LiPdGaCl6 [P-31c, No. 163] by DFT (r2SCAN) => volume 20.1 Å³/atom
orthorhombic PtSi, under biaxial strain of -1% in the (001) plane by PET-OMAD-S (machine-learned potential) => volume 14.7 Å³/atom [lab value: unstrained PtSi (Pnma): volume = 14.95 Å³/atom (diffraction)]
In3AlGaAs5 [Cm], -0.5% uniaxial strain along [010] by DFT (PBEsol) => volume 25.8 Å³/atom
rhombohedral BaTiO3 [R3m], +3% uniaxial strain along [0001] by SevenNet-0 (machine-learned potential) => volume 13.9 Å³/atom [lab value: unstrained BaTiO3 (R3m): volume = 12.83 Å³/atom (diffraction)]
D022 TiAl3 [I4/mmm] by DFT (PBEsol) => volume 15.6 Å³/atom
MgZnO2 [R-3m], R-3m order with 50% unlike pairs by MACE-MPA-0+D3(BJ) (machine-learned potential) => volume 9.6 Å³/atom
ordered PbZr0.5Ti0.5O3 [R3m, No. 160] by BLYP => volume 14.4 Å³/atom
ordered GeS0.5Se0.5 [R-3m, No. 166] by SevenNet-0 (machine-learned potential) => volume 21.7 Å³/atom
Li4RhH4 [I4/m, No. 87] by DFT (PBEsol) (remark: doubtful) => volume 8.9 Å³/atom [lab value: volume = 9.18 Å³/atom (diffraction)]
ordered Sn0.5Si1.5GeC [P3m1, No. 156] by rVV10 => volume 16.7 Å³/atom
α-quartz SiO2 by BKS (force field) => volume 12.7 Å³/atom [lab value: volume = 13.03 Å³/atom (diffraction)]
ordered Ti0.75Zr0.25N [C2/m, No. 12] by DFT (r2SCAN) => volume 10.2 Å³/atom
ordered In0.25Sc0.25Al0.5N [P-42m, No. 111] by SevenNet-0 (machine-learned potential) => volume 12.9 Å³/atom
ZrMoCSi [R3m, No. 160] by PET-OMat-S (machine-learned potential) => volume 14.6 Å³/atom
Mg5Ge3O8 [Cm], at 1 GPa by rev-vdW-DF2 => volume 11.3 Å³/atom
ordered Sn0.5Si0.5O2 [P2, No. 3], under biaxial strain of +1% in the (001) plane by SevenNet-0 (machine-learned potential) => volume 16.2 Å³/atom
MgZn5S6 [Pmm2, No. 25] by DFT (PBE) => volume 20.8 Å³/atom
BaPbZrSnO6 [F-43m, No. 216] by DFT (PBE) => volume 14.5 Å³/atom
Ta3V [P2/m, No. 10], under biaxial strain of +0.8% in the (001) plane by PET-OMAD-S (machine-learned potential) => volume 16.7 Å³/atom
Ru2RhPt [P3m1, No. 156] by DFT (PBE) => volume 14.4 Å³/atom
W2S3Te [P3m1] by PBE+D3(BJ) => volume 18.9 Å³/atom
ordered PtS0.5Se1.5 [P3m1, No. 156], uniaxially strained by +2.4% along [11-20] by PBE+D3(BJ) => volume 19.2 Å³/atom
rutile WO2 [P42/mnm] by AM05 => volume 11.0 Å³/atom [lab value: WO2 (P21/c): volume = 11.09 Å³/atom (diffraction)]
ordered InSe0.5S0.5 [P-3m1, No. 164] by CHGNet 0.3.0+D3(BJ) (machine-learned potential) => volume 27.7 Å³/atom
ZrNi2 [Fd-3m, No. 227] by DFT (PBEsol) => volume 13.6 Å³/atom [lab value: volume = 13.84 Å³/atom (diffraction)]
ordered MoSe0.5Te1.5 [P3m1, No. 156], uniaxially strained by +1.6% along [0001] by rev-vdW-DF2 => volume 24.4 Å³/atom
GaAlSe3 [Cm, No. 8] by DFT-LDA => volume 21.9 Å³/atom
Sn3Zn3As4 [P-42m, No. 111], pressurized to 1 GPa by DFT (PBE) => volume 26.0 Å³/atom
SnP3 [R-3m], +3% uniaxial strain along [0001] by PET-OMat-S (machine-learned potential) => volume 21.8 Å³/atom [lab value: unstrained SnP3 (R-3m): volume = 20.65 Å³/atom (diffraction)]
Hf3TiN4 [R-3m], +1% biaxial strain in the (0001) plane by DFT (PBEsol) => volume 11.0 Å³/atom
Cd7SSe2Te4 [Cm, No. 8] by DFT (PBE) => volume 32.7 Å³/atom
SnCSi2O8 [C2, No. 5], under biaxial strain of -1.5% in the (001) plane by DFT (PBE) => volume 12.5 Å³/atom